{"compound": "GeS2", "space_group": "#122", "method": "PET-OMat-S (machine-learned potential)", "V/N [Å^3/atom]": 25.6, "measured": "volume 22.88 Å³/atom (diffraction)"}